Compound, Space group, Case, measured, Theory, Remark, Result
AlIn₄As₅, "R3m, rhombohedral", -, -, PBEsol, -, elastic constant C44 24.80 GPa; Poisson's ratio (Hill average) 0.292; Vickers hardness (empirical estimate) 4.246 GPa; longitudinal speed of sound in a polycrystal 4.259 km/s; transverse speed of sound in a polycrystal 2.310 km/s; elastic Debye temperature 255.4 K
WNbSe₄, "P3̄m1, trigonal", -, -, PBE, -, density of states within about 0.4 eV of the Fermi level 0.378 states/eV per atom
NiCoW₂, "Pmmm, orthorhombic", -, -, PET-OMat-S (machine-learned potential), -, shear modulus (Hill average) 97.08 GPa; Young's modulus (Hill average) 258.2 GPa; Poisson's ratio (Hill average) 0.330; longitudinal speed of sound in a polycrystal 5.019 km/s; transverse speed of sound in a polycrystal 2.529 km/s; elastic Debye temperature 356.6 K
AlGaN₂, "Cm, monoclinic", (001) plane strained biaxially by -2%, -, PBE, -, volume 10.9 Å³ per atom
rhombohedral perovskite CsGeCl₃, -, -, -, LDA, -, mean electron effective mass 0.39 electron masses
Bi₂STe₂, "R3m, rhombohedral", 4.5 GPa, "Bi2STe2 (R-3m) at ambient pressure: band gap 0.22 eV (polycrystal, from the Seebeck coefficient against temperature)", LDA, -, calculated band gap 0.35 eV
Co₂AgNi, "P4/mmm, tetragonal", -, -, PBE, -, net magnetic moment 1.02 μB per atom
PbCsCl₂Br perovskite, "P4/mmm, tetragonal", (100) plane strained biaxially by -2.4%, -, PBE, -, lattice constant c 5.888 Å; density 4.278 g/cm³; mean distance to the nearest neighbour 3.091 Å; shortest distance from Cs to its first shell of neighbours 4.024 Å; longest distance from Cs to its first shell of neighbours 4.126 Å; strain normal to the (100) plane 0.824 %
Mg3Zn5S4Se4, Pm, -, -, HSE06@PBE, -, calculated smallest direct gap 2.930 eV
Ga₃As₂Bi, "I4̄m2, tetragonal", -, -, LDA, -, shear modulus (Hill average) 34.27 GPa; Young's modulus (Hill average) 86.72 GPa; elastic constant C11 112.2 GPa; elastic constant C12 29.09 GPa; elastic constant C13 44.30 GPa; elastic constant C33 94.60 GPa
body-centered cubic W, -, -, bulk modulus 311.5 GPa, LDA, -, bulk modulus 345 GPa
Cd₃HgS₃Te, "Cm, monoclinic", -, -, r²SCAN, doubtful, hole mass (harmonic mean over directions) 0.230 m_e
defect chalcopyrite Ga₂HgS₄, "I4̄, tetragonal", (001) plane strained biaxially by +1.5%, -, PBEsol, -, "energy relative to the unstrained cell 1.290 meV/atom; mean in-plane stress, positive in tension 0.681 GPa"
SnGe₃S₄, "Cmmm, orthorhombic", with the lattice vectors of SnGe₃Se₄, -, PBE, -, mean distance to the nearest neighbour 2.851 Å; mean distance from the S site to its 6 nearest neighbours 2.884 Å
ZrHf₂Er, "Pmm2, orthorhombic", -, -, PBEsol, -, net magnetic moment 0.66 μB per atom
Bi₂SbSe₃, "P3m1, trigonal", with the lattice vectors of Bi₂SbTe₃, -, TPSS, -, density of states within about 0.4 eV of the Fermi level 0.138 states/eV per atom
MoWSe₃Te, "P3m1, trigonal", "-2.25% [112̄0] uniaxial strain, lateral dimensions fixed", -, PBE0, -, calculated band gap 1.92 eV
MnMgS₂, "P4̄m2, tetragonal", -, -, SevenNet-0+D3(BJ) (machine-learned potential), -, elastic Debye temperature 300.0 K
GaInCu₂O₄, "P3̄m1, trigonal", uniaxial strain ∥ [0001]: +1%, -, MACE-MPA-0+D3(BJ) (machine-learned potential), -, "energy relative to the unstrained cell 1.130 meV/atom; uniaxial stress, positive in tension 2.867 GPa"
ZnCa₃O₄, "Pm3̄m, cubic", -, -, revPBE, -, mean electron effective mass 0.20 electron masses
Cu₂CaSrSe₄, "P4/mmm, tetragonal", -, -, MACE-MPA-0 (machine-learned potential), -, volume 24.2 Å³ per atom
ZrSrO₃, "Pm3̄m, cubic", with the lattice vectors of BaZrO₃, -, PBE, without LO-TO splitting, highest zone-center phonon frequency 481 cm⁻¹
InGa3Al2N6, P-4m2, +1.5% biaxial strain in the (001) plane, -, revPBE+D3, -, calculated band gap 1.43 eV
bcc Ni, -, -, "Ni (bcc, Im-3m): saturation moment per atom 0.52 μB (film under 3.5 nm thick on GaAs(001))", optB86b-vdW, -, net magnetic moment 0.55 μB per atom
CdSnO₂, "P4mm, tetragonal", -, -, HSE06@PBE, -, calculated smallest direct gap 1.407 eV
cubic ZrBaO₃, -, (111) plane strained biaxially by -1%, "unstrained ZrBaO3 (perovskite, Pm-3m): static permittivity 43 (298 K)", PBE, -, static dielectric constant 69.4
wurtzite GaN, P63mc, +0.5% uniaxial strain along [11-20], "unstrained GaN (P63mc): density 6.095 g/cm³; unstrained GaN (hexagonal, P63mc): a = 3.19, c = 5.177 Å (polycrystal, powder X-ray diffraction)", PBEsol, -, lattice constant a 3.183 Å; lattice constant c 5.181 Å; density 6.098 g/cm³; mean distance to the nearest neighbour 1.946 Å; shortest distance from N to its first shell of neighbours 1.946 Å; longest distance from N to its first shell of neighbours 1.953 Å
GeSb₂Te₄, "I4̄m2, tetragonal", -, "GeSb2Te4 (stable, layered, R-3m): density 6.467 g/cm³ (calculated from lattice parameters)", r²SCAN, -, density 6.165 g/cm³; mean distance to the nearest neighbour 3.009 Å; lattice constant a 6.080 Å; lattice constant c 12.04 Å; mean distance from the Te site to its first shell of neighbours 3.035 Å
SnSi₂O₆, "C222, orthorhombic", 2.5 GPa, -, r²SCAN, -, lattice constant a 5.166 Å; lattice constant b 9.379 Å; lattice constant c 5.836 Å; density 3.182 g/cm³; mean distance to the nearest neighbour 1.639 Å
AlInSc₂N₄, "Pmmm, orthorhombic", "(001) in-plane biaxial strain of +1.5%, no out-of-plane cell relaxation", -, PBE, -, "hole mass (harmonic mean over directions) 0.305 m_e; energy relative to the unstrained cell 7.042 meV/atom; mean in-plane stress, positive in tension 6.763 GPa"
Al₂In₅P₅Sb₂, "R3m, rhombohedral", -, -, PET-OMat-S (machine-learned potential), without LO-TO splitting, highest zone-center phonon frequency 421 cm⁻¹
SnSSe, "C2/m, monoclinic", -, -, PBE+D3(BJ), -, shortest distance from Se to its first shell of neighbours 2.702 Å; longest distance from Se to its first shell of neighbours 2.704 Å